TaMoCo₄ (space group F-43m, no. 216) by SevenNet-l3i5 (machine-learned potential) → arithmetic mean of the Voigt and Reuss shear moduli 94.14 GPa, VRH Young's modulus 248.0 GPa, C11 324.5 GPa, C12 176.9 GPa, C44 110.8 GPa, Poisson's ratio (Hill) 0.317
MnGa2PbO6 (space group R-3), at 3 GPa by r2SCAN → V/N 11.6 Å3/atom
Ge₂SiN₄ (space group P2₁/m, no. 11), +3% biaxial strain in the (001) plane, other dimensions held by LDA → hole conductivity effective mass (directional harmonic mean) 1.253 m₀, average of the two in-plane principal stresses (tension taken as positive) 13.50 GPa
Ti₂MoCo (space group P4/mmm, no. 123) by PBEsol → a-axis length 3.040 angstrom, unit-cell parameter c 6.054 angstrom, crystallographic density Dx 7.440 g/cc, mean nearest-neighbor separation 2.613 angstrom
Cu₄Zn (space group P-6m2, no. 187), +1.8% shear strain between [0001] and [11-20] by PBE → D(E) averaged from about 0.2 eV below to about 0.2 eV above EF 0.302 states/eV per atom, energy difference ΔE with respect to the unstrained lattice 0.237 meV atom⁻¹, shear stress 0.447 GPa
GaAl₂Sb₃ (space group P3m1, no. 156) by LDA → V/N 28.2 Å3/atom
BaGe (space group Cmcm, no. 63) by PET-OMat-S (machine-learned potential) → V/N 34.1 Å3/atom; vs experiment: volume = 32.45 Å³/atom (diffraction)
ZrAl₂ (space group Fd-3m, no. 227) by PET-OMat-S (machine-learned potential) → V/N 17.8 Å3/atom
VAl₃O₆ (space group R3, no. 146), -1% biaxial strain in the (0001) plane by PET-OMat-S (machine-learned potential) → energy difference ΔE with respect to the unstrained lattice 2.779 meV atom⁻¹, average of the two in-plane principal stresses (tension taken as positive) -4.953 GPa
Sr₂Ag₂SiGe (space group Pmm2, no. 25) by PET-OMat-S (machine-learned potential) (remark: doubtful: it relaxed to a cell whose proportions differ from the given one's by over 8%) → arithmetic mean of the Voigt and Reuss shear moduli 22.00 GPa, VRH Young's modulus 56.54 GPa
Ag₂NiSn (space group Pm, no. 6), +2.25% biaxial strain in the (001) plane by PET-OMat-S (machine-learned potential) → V/N 17.6 Å3/atom
CoNiCu (space group I4mm), +2% biaxial strain in the (100) plane by PBEsol → V/N 11.0 Å3/atom
MgCdSSe (space group P3m1, no. 156), -1.6% biaxial strain in the (10-10) plane by PBE → energy difference ΔE with respect to the unstrained lattice 3.024 meV atom⁻¹, average of the two in-plane principal stresses (tension taken as positive) -1.151 GPa
KLiHI (space group P4mm, no. 99), +3% biaxial strain in the (100) plane, other dimensions held by HSE06@PBE → theoretical minimum vertical band gap 4.577 eV
Sc₅In₂N₇ (space group I4/mmm, no. 139), -1.5% uniaxial strain along [001] by PBE → V/N 11.9 Å3/atom
Cd₂ZnS₃ (space group P3m1, no. 156) by PET-OMAD-S (machine-learned potential) → C44 17.80 GPa, Poisson's ratio (Hill) 0.352, polycrystalline longitudinal elastic wave velocity vl 4.420 km/s, vt (polycrystal) 2.111 km/s, Debye characteristic temperature from elastic data 249.1 K
RbAu (space group Pm-3m, no. 221), +2.25% biaxial strain in the (001) plane by HSE06@PBE → theoretical minimum vertical band gap 2.089 eV
Sc₂GaN₃ (space group P-6m2, no. 187), P3m1 order with 33% unlike pairs by r2SCAN → V/N 12.7 Å3/atom
HgCdSTe (space group P3m1, no. 156) by Stillinger-Weber (force field) → V/N 29.1 Å3/atom
KBe₂BO₃F₂ (space group R-3c, no. 167), +2.4% uniaxial strain along [0001] by PBEsol → average lateral strain -0.138 %
In₂PAs (space group Pmn2₁, no. 31) by LDA → E_f -0.21 eV per atom
PbMgSSe (space group P4/mmm, no. 123) by LAK → theoretical minimum vertical band gap 0.876 eV
Ba2ZrTiO6 (space group P4/mmm) by rev-vdW-DF2 → theoretical VBM–CBM gap 1.75 eV; vs experiment: Ba2ZrTiO6 (alloy, Pm-3m): band gap = 3.3 eV (diffuse reflectance)
In₇N₂P₃As₂ (space group Imm2, no. 44) by SCAN (remark: doubtful: it includes the strain energy of another functional's geometry) → E_f -0.13 eV per atom